Calculated properties

We ran r2SCAN on RhFeTi$_{4}$ in P4/mmm and found that its density of states within about 0.2 eV of the Fermi level is 0.765 states/eV per atom.

We ran MEAM (force field) on L10 FePt in P4/mmm and found that its volume is 13.3 Å³/atom. Experiment gives it a volume of 13.80 Å³/atom (diffraction).

We ran r2SCAN on Ni$_{4}$Mo in I4/m (ε$_{biax}$ = -1% in the (110) plane) and found that its density of states within about 0.2 eV of the Fermi level is 0.952 states/eV per atom, its energy relative to the unstrained cell is 2.665 meV/atom and its mean in-plane stress, positive in tension is -3.683 GPa.

When a sheet of GeSeTe (-1% biaxial strain in its plane) is calculated with MS2 (remark: doubtful), the work function is 5.04 eV.

We ran r2SCAN on Al$_{5}$Cu$_{3}$Ag$_{2}$ in Cm and found that its lattice constant a is 12.38 Å, its lattice constant b is 4.142 Å, its lattice constant c is 7.220 Å, its density is 5.922 g/cm³, its mean distance to the nearest neighbour is 2.497 Å and its β of the conventional cell is 124.9 °.

When Au9AgIn2 in I4/mmm (I4/mmm order with 67% unlike pairs) is calculated with r2SCAN, the energy of formation is -0.10 eV/atom.

We ran PBEsol+SOC on Al$_{2}$Pd$_{5}$U in I4/mmm (ε$_{biax}$ = +0.75% in the (110) plane) and found that its density of states within about 0.2 eV of the Fermi level is 1.059 states/eV per atom, its largest spin moment on one atom is 1.627 μB and its largest orbital moment on one atom, in size is 2.907 μB.

We ran PBEsol on CoTiSi in P$\bar{6}$2m (ε$_{biax}$ = -3% in the (10$\bar{1}$0) plane) and found that its volume is 12.2 Å³/atom.

When Sn$_{5}$In$_{7}$ in Pmm2 is calculated with vdW-DF3-opt1 (remark: doubtful: it includes the strain energy of another functional's geometry), the energy of formation is 0.00 eV/atom.

We ran r2SCAN on CuKC$_{2}$N$_{2}$ in R$\bar{3}$m and found that its hole mass (harmonic mean over directions) is 4.622 m_e.

When Na2ZnMnCl6 in R3 (on the lattice of Na2CdMnCl6) is calculated with DD-r2SCANH, the largest spin moment on one atom is 4.621 μB.

When Ti$_{2}$BaO$_{5}$ in Pnma (ε$_{biax}$ = -0.75% in the (100) plane) is calculated with GW (G0W0 from r2SCAN), the calculated band gap is 4.86 eV. In the lab, Ti2BaO5 (C2) shows an optical gap of 3.4 eV (roughly, at an unstated temperature, from the optical absorption edge, on a single crystal).